Calculations on CsClO4 (P4/n) with a learned potential, harmonic, on a structure that the potential relaxed and DFT didn't yield a MLIP-predicted lowest ω$_{opt}$(Γ) (< 0 if imaginary) of 47 1/cm, a highest zone-centre mode wavenumber from an ML force field neglecting LO/TO splitting of 1144 1/cm, a lowest phonon frequency at cell-doubling wavevectors from a machine-learning potential (negative if imaginary) of 32 1/cm, an imaginary soft-mode frequency from an ML potential (most negative value, 0 if none) of 0 1/cm, a highest phonon wavenumber calculated with a machine-learning force field of 1185 1/cm and a MLIP-predicted mean phonon wavenumber of 440 1/cm.
With DFT (r2SCAN), we obtain for cubic Cs$_2$KAs (F$\bar{4}$3m) a volume per atom of 39.7 A^3/atom.
With DFT (r2SCAN), we obtain for orthorhombic Zn$_3$PtO$_5$ (Pmn2$_1$) a volume per atom of 11.3 A^3/atom.
Calculations on monoclinic NiVO$_3$ (Cc) with r²SCAN+U yield an E(lowest non-altermagnetic order) − E(lowest altermagnetic order) of -13.8 meV per magnetic atom.
With DFT (r2SCAN), we obtain for tetragonal TiNiPd$_6$Te (I4/mmm) (remark: the magnetic order is undecided) a largest site-resolved magnetic moment of 1.25 μ_B, a saturation magnetic polarisation J$_s$ of 0.11 T, a magnitude of the spin polarisation of the Fermi-level density of states of 49 % and an energetic preference for ferromagnetism over the lowest-lying alternative ordering of 2 meV per magnetic atom.
With the learned potential PET-MAD, at its own relaxed structure and not DFT's, we obtain for triclinic CuAg$_2$P (P1) an equilibrium volume predicted by a machine-learned interatomic potential of 16.27 A^3/atom, an E$_f$ (MLIP energies, MLIP-relaxed geometries) of -0.013 eV per atom and a MLIP energy above competing phases (MLIP-relaxed structures) of 51 meV per atom.
With DFT (r2SCAN), we obtain for trigonal Sn$_2$GeSi (P3) a mass density of 5.02 g/cm³, a formation energy ΔE$_{cp}$ relative to the most competing phases of 65 meV per atom, a cohesive energy per atom of 3.70 eV per atom and a density of states at the Fermi level of 0.18 per eV per atom.
Calculations on Zn3FeO4 (Pmn21) with r²SCAN+U yield a largest site-resolved magnetic moment of 3.32 μ_B, a saturation magnetic polarisation J$_s$ of 0.00 T and an energetic preference for ferromagnetism over the lowest-lying alternative ordering of -1 meV per magnetic atom.
With DFT (r2SCAN), we obtain for monoclinic K$_5$Ba$_3$Nb$_4$Mo$_4$O$_{24}$ (C2) (remark: the magnetic order is undecided) a largest site-resolved magnetic moment of 0.61 μ_B, a saturation magnetic polarisation J$_s$ of 0.00 T, a magnitude of the spin polarisation of the Fermi-level density of states of 0.00 % and an energetic preference for ferromagnetism over the lowest-lying alternative ordering of -27 meV per magnetic atom.
With DFT-PBEsol, we obtain for Co2NbSn (I4/mmm) a volume per atom of 14.1 A^3/atom. Experimentally, Co2NbSn (Fm-3m) has a volume of 14.56 Å³/atom (diffraction).
With r²SCAN+rVV10, we obtain for triclinic Cu$_5$AlO$_3$S (P1) a formation energy from the elements of -1.10 eV per atom.
Calculations on trigonal Bi$_2$Se (P$\bar{3}$m1) with r²SCAN+rVV10 yield a bulk modulus B$_0$ of 37 GPa.
With r²SCAN linear response, we obtain for tetragonal LiMnAs (P4/nmm) (transition: Néel) a θ$_{CW}$ (linear response) of -3221 K.
With r²SCAN+U, we obtain for Cu2CoScO5 (C2/m) a volume per atom of 11.1 A^3/atom.
With r²SCAN+U+rVV10, we obtain for Cu3PdO3 (P4122) a total magnetic moment per atom of 0.00 μB/atom.
Calculations on Fe2CH4S3 (Cmcm) with hybrid DFT (HSE06) yield a calculated minimum direct band gap of 2.12 eV.
With DFT (r2SCAN), we obtain for MnFe5B3 (C222) a largest site-resolved magnetic moment of 2.63 μ_B, a saturation magnetic polarisation J$_s$ of 2.02 T, a magnitude of the spin polarisation of the Fermi-level density of states of 33 % and an energetic preference for ferromagnetism over the lowest-lying alternative ordering of 46 meV per magnetic atom.
Calculations on trigonal ScBeAlC$_2$ (P3m1) with AFQMC on cohesion (against r²SCAN) yield a ΔE$_{coh}$ (AFQMC − DFT) of -0.12 eV per atom.
Calculations on Cs4VS5 (C2/m) with DFT (r2SCAN) yield a mass density of 3.34 g/cm³, a formation energy ΔE$_{cp}$ relative to the most competing phases of 29 meV per atom and a cohesive energy per atom of 3.56 eV per atom.
Calculations on tetragonal Be$_7$C$_2$N$_2$ (I4/mmm) with DFT (r2SCAN) yield a volume per atom of 7.7 A^3/atom.
With r²SCAN+rVV10, we obtain for RhZn3As3 (P63/mmc) a total magnetic moment per atom of 0.00 μB/atom.
Calculations on triclinic Mg$_2$Sc$_2$O$_5$ (P$\bar{1}$) with DFT (r2SCAN) yield a volume per atom of 11.2 A^3/atom.
With DFT (r2SCAN), we obtain for tetragonal Nb$_4$V$_{12}$BeSiB$_8$ (P4/mcc) a mass density of 6.28 g/cm³, a formation energy ΔE$_{cp}$ relative to the most competing phases of 65 meV per atom, a cohesive energy per atom of 6.03 eV per atom and a density of states at the Fermi level of 0.52 per eV per atom.
Calculations on La2Yb2Te5 (C2/m) with DFT (r2SCAN) yield a volume per atom of 36.9 A^3/atom.